rock-salt CsH [Fm-3m] | r2SCAN+rVV10 | isotropic modulus of rigidity: 6.85 GPa | isotropic Young's modulus: 16.9 GPa | Poisson's ratio (polycrystalline average): 0.234 | C11: 28.9 GPa | C12: 1.5 GPa | C13: 1.5 GPa
MoB-type WB | revPBE+D3 | isotropic modulus of rigidity: 230 GPa | isotropic Young's modulus: 570 GPa | Poisson's ratio (polycrystalline average): 0.242 | C11: 606 GPa | C12: 250 GPa | C13: 243 GPa [experiment: WB (β, orthorhombic Bf CrB-type, Cmcm): Young's modulus = 608 GPa]
fcc Au | r2SCANh | isotropic modulus of rigidity: 19.0 GPa | isotropic Young's modulus: 54.7 GPa | Poisson's ratio (polycrystalline average): 0.441 | C11: 168 GPa | C12: 148 GPa | C13: 148 GPa [experiment: shear modulus = 27.9 GPa (polycrystal, cast block, average over directions, torsion), Young's modulus = 78 GPa (fcc), Poisson's ratio = 0.42, C11 = 186 GPa (fcc, single crystal, 298 K), C12 = 159 GPa (fcc)]
zinc-blende AlAs | r2SCAN+rVV10 | isotropic modulus of rigidity: 44.7 GPa | isotropic Young's modulus: 112 GPa | Poisson's ratio (polycrystalline average): 0.258 | C11: 118 GPa | C12: 57.4 GPa | C13: 57.4 GPa [experiment: shear modulus = 44 GPa, Young's modulus = 116 GPa, Poisson's ratio = 0.3 (zincblende), C11 = 119.3 GPa (zinc blende, 300 K), C12 = 57.2 GPa (zinc blende, 300 K)]
Mg2Pb [Fm-3m] | optB86b-vdW | isotropic modulus of rigidity: 25.1 GPa | isotropic Young's modulus: 61.5 GPa | Poisson's ratio (polycrystalline average): 0.225 | C11: 64.8 GPa | C12: 23.4 GPa | C13: 23.4 GPa [experiment: shear modulus = 28.3 GPa, Young's modulus = 68.2 GPa, Poisson's ratio = 0.21, C11 = 71.7 GPa, C12 = 22.1 GPa]
rock-salt ZrN [Fm-3m, cubic] | HSE06+D3 | isotropic modulus of rigidity: 178 GPa | isotropic Young's modulus: 444 GPa | Poisson's ratio (polycrystalline average): 0.249 | C11: 645 GPa | C12: 119 GPa | C13: 119 GPa [experiment: shear modulus = 160 GPa, Young's modulus = 510 GPa (fcc), Poisson's ratio = 0.25, C11 = 471 GPa (rock salt), C12 = 88 GPa (295 K, neutron scattering)]
β-K2SO4-type Tl2SeO4 | revTPSS (remark: it relaxed far from the starting structure) | isotropic modulus of rigidity: 7.64 GPa | isotropic Young's modulus: 20.6 GPa | Poisson's ratio (polycrystalline average): 0.350 | C11: 34.3 GPa | C12: 15.1 GPa | C13: 17.2 GPa
gamma-Ni31Si12 | B3LYP | isotropic modulus of rigidity: 46.8 GPa | isotropic Young's modulus: 129 GPa | Poisson's ratio (polycrystalline average): 0.382 | C11: 252 GPa | C12: 159 GPa | C13: 150 GPa [experiment: Ni31Si12 (P321): Young's modulus = 177 GPa (average in polycrystalline thin film)]
triclinic CuWO4 [P-1] | vdW-DF-cx | isotropic modulus of rigidity: 54.1 GPa | isotropic Young's modulus: 140 GPa | Poisson's ratio (polycrystalline average): 0.295 | C11: 177 GPa | C12: 108 GPa | C13: 100 GPa
dolomite CaMgC2O6 | optB86b-vdW | isotropic modulus of rigidity: 46.6 GPa | isotropic Young's modulus: 120 GPa | Poisson's ratio (polycrystalline average): 0.290 | C11: 205 GPa | C12: 69.3 GPa | C13: 60.2 GPa [experiment: shear modulus = 45 GPa (dolomite), Young's modulus = 116.6 GPa (dolomite), Poisson's ratio = 0.295 (dolomite), C11 = 205 GPa (dolomite), C12 = 71 GPa (ultrasonic), C13 = 57.4 GPa (dolomite)]
alpha-NbO2 [I41/a] | BLYP | isotropic modulus of rigidity: 81.9 GPa | isotropic Young's modulus: 216 GPa | Poisson's ratio (polycrystalline average): 0.318 | C11: 320 GPa | C12: 123 GPa | C13: 142 GPa [experiment: shear modulus = 97.7 GPa (tetragonal, 298 K, Hill average from single-crystal constants, ultrasonic pulse), Poisson's ratio = 0.319 (tetragonal, 296 K, Hill average from single-crystal constants, ultrasonic pulse), C11 = 433 GPa (295 K, ultrasonic velocities), C12 = 93 GPa (low-temperature phase (distorted rutile), single crystal, low temperature), C13 = 171 GPa (single crystal, 293 K)]
Mg7Si4O16H2 [C2, monoclinic] | PBE0 | isotropic modulus of rigidity: 93.1 GPa | isotropic Young's modulus: 230 GPa | Poisson's ratio (polycrystalline average): 0.233
ferroelectric NbLiO3 [R3c, rhombohedral] | PBE0 | isotropic modulus of rigidity: 65.9 GPa | isotropic Young's modulus: 166 GPa | Poisson's ratio (polycrystalline average): 0.261 | C11: 207 GPa | C12: 61.0 GPa | C13: 66.4 GPa [experiment: shear modulus = 68 GPa, Young's modulus = 170 GPa, Poisson's ratio = 0.25, C11 = 203 GPa (trigonal, 298 K), C12 = 53 GPa (single crystal), C13 = 75 GPa (single crystal)]
rhombohedral AlLaO3 | revTPSS | isotropic modulus of rigidity: 109 GPa | isotropic Young's modulus: 275 GPa | Poisson's ratio (polycrystalline average): 0.264 | C11: 345 GPa | C12: 139 GPa | C13: 97.5 GPa [experiment: C11 = 337 GPa (Brillouin scattering and ultrasound), C12 = 151 GPa (Brillouin scattering and ultrasound), C13 = 93 GPa (Brillouin scattering and ultrasound)]
rock-salt RbCl [Fm-3m] | DFT (PBE) | isotropic modulus of rigidity: 7.67 GPa | isotropic Young's modulus: 19.5 GPa | Poisson's ratio (polycrystalline average): 0.271 | C11: 31.8 GPa | C12: 5.4 GPa | C13: 5.4 GPa [experiment: shear modulus = 7.8 GPa, Young's modulus = 21 GPa (cubic, polycrystal, 293 K), Poisson's ratio = 0.29 (cubic, 293 K, polycrystal average from single-crystal data), C11 = 37.4 GPa (single crystal, 295.75 K, Brillouin scattering), C12 = 6.3 GPa (rocksalt)]
A15 Cr3Si | revPBE+D3 | isotropic modulus of rigidity: 177 GPa | isotropic Young's modulus: 436 GPa | Poisson's ratio (polycrystalline average): 0.232 | C11: 544 GPa | C12: 135 GPa | C13: 135 GPa [experiment: shear modulus = 137 GPa, Young's modulus = 351 GPa, Poisson's ratio = 0.286, C11 = 416 GPa, C12 = 98.7 GPa]
Ag [Fm-3m, cubic] | RPBE | isotropic modulus of rigidity: 23.5 GPa | isotropic Young's modulus: 63.9 GPa | Poisson's ratio (polycrystalline average): 0.357 | C11: 91.6 GPa | C12: 65.8 GPa | C13: 65.8 GPa [experiment: shear modulus = 29 GPa (polycrystal, cast block, average over directions, torsion), Young's modulus = 75.8 GPa (fcc), Poisson's ratio = 0.367 (isotropic), C11 = 124 GPa (single crystal, 300 K), C12 = 93.4 GPa (single crystal, 293 K)]
corundum (Al2O3) | RPBE | isotropic modulus of rigidity: 139 GPa | isotropic Young's modulus: 343 GPa | Poisson's ratio (polycrystalline average): 0.238 | C11: 429 GPa | C12: 142 GPa | C13: 97.7 GPa [experiment: shear modulus = 163 GPa (trigonal, polycrystal, 293 K), Young's modulus = 400 GPa (corundum), Poisson's ratio = 0.27 (sapphire, 293 K), C11 = 496.9 GPa (α), C12 = 163.97 GPa (trigonal, single crystal, 300 K), C13 = 116 GPa (corundum, 298 K)]
NbSe3 [P21/m] | r2SCAN+D3 | isotropic modulus of rigidity: 27.7 GPa | isotropic Young's modulus: 69.2 GPa | Poisson's ratio (polycrystalline average): 0.249 | C11: 58.5 GPa | C12: 18.4 GPa | C13: 26.1 GPa [experiment: Young's modulus = 250 GPa (298 K, along chain axis, vibrating reed)]
Li2B4O7 [I41cd] | vdW-DF3-opt2 | isotropic modulus of rigidity: 44.5 GPa | isotropic Young's modulus: 97.7 GPa | Poisson's ratio (polycrystalline average): 0.0980 | C11: 130 GPa | C12: -4.8 GPa | C13: 23.9 GPa [experiment: C11 = 127.6 GPa (single crystal, 298 K, plate resonance), C12 = 4.6 GPa (single crystal, 298 K), C13 = 30 GPa (single crystal)]
rhombohedral Bi2Se3 [R-3m, rhombohedral] | PBE+D3 | isotropic modulus of rigidity: 23.4 GPa | isotropic Young's modulus: 58.1 GPa | Poisson's ratio (polycrystalline average): 0.241 | C11: 85.7 GPa | C12: 23.3 GPa | C13: 23.5 GPa [experiment: Bi2Se3 (R-3m): Young's modulus = 110.2 GPa (Se-deficient, Bi-rich, c-axis-oriented film on InP(111), nanoindentation)]
B2 MgY [Pm-3m, cubic] | LAK | isotropic modulus of rigidity: 30.1 GPa | isotropic Young's modulus: 74.2 GPa | Poisson's ratio (polycrystalline average): 0.231 | C11: 65.1 GPa | C12: 36.4 GPa | C13: 36.4 GPa [experiment: shear modulus = 26.8 GPa (Voigt average from measured stiffnesses), C11 = 53.3 GPa, C12 = 36.4 GPa]
D03 Fe3Si | RPBE | isotropic modulus of rigidity: 84.2 GPa | isotropic Young's modulus: 222 GPa | Poisson's ratio (polycrystalline average): 0.317 | C11: 255 GPa | C12: 175 GPa | C13: 175 GPa [experiment: shear modulus = 88 GPa (experimental value quoted from Rausch and Kayser), Young's modulus = 228 GPa (experimental value quoted from Rausch and Kayser), C11 = 232 GPa (single crystal, 293 K, ultrasonic), C12 = 156 GPa (single crystal, 293 K, ultrasonic)]
tetragonal WSi2 [I4/mmm] | vdW-DF-cx | isotropic modulus of rigidity: 196 GPa | isotropic Young's modulus: 457 GPa | Poisson's ratio (polycrystalline average): 0.166 | C11: 434 GPa | C12: 124 GPa | C13: 97.3 GPa [experiment: shear modulus = 204 GPa, Young's modulus = 468 GPa, Poisson's ratio = 0.15 (single crystal, ultrasonic pulse echo at room temperature), C11 = 442.8 GPa, C12 = 121.7 GPa, C13 = 81 GPa]